Computed values

rutile SnO2 (space group P42/mnm), +1% biaxial strain in the (001) plane | HSE06@PBE | calculated band gap: 2.25 eV [observed: unstrained SnO2 (rutile, P42/mnm): band gap 3.8 eV (powder, UV-vis-NIR diffuse reflectance)]
NbTa2 (space group P-3m1) | GGA-PBEsol | calculated band gap: 0.00 eV
Sn3GeO8 (space group C2/m), under uniaxial strain of -2.4% in the [010] direction, other dimensions fixed | PBE0@PBE | calculated band gap: 3.81 eV
strontium aluminum tantalate (Sr2AlTaO6) (space group P4/mmm), +1% [100] uniaxial strain | HSE06@PBE | calculated band gap: 3.02 eV
MgZnTe2 (space group P3m1), +0.8% biaxial strain in the (0001) plane | GLLB-SC | calculated band gap: 2.16 eV
PbSnSTe (space group C2/m) | HSE06 | calculated band gap: 0.50 eV
vacancy-ordered double perovskite potassium hexabromoselenate(IV) | HSEsol | calculated band gap: 2.51 eV
GaAlSbBi (space group P3m1), biaxially strained by +1.5% in the (0001) plane | HSE06 | calculated band gap: 0.00 eV